compound & space group & theory & volume [Å³/atom] & experimental value \\
\hline
V$_2$GeSn & #25 & HISS & 19 & - \\
NiSn & #194 & LDA & 16 & volume 18.18 Å³/atom (diffraction) \\